Calculated properties

In experiments on ScS (Fm-3m), the volume is 17.23 Å³/atom (diffraction). rock-salt scandium monosulfide (space group Fm-3m) was studied in MS-PBEl, where its cell volume per atom equals 18.0 Å^3/atom.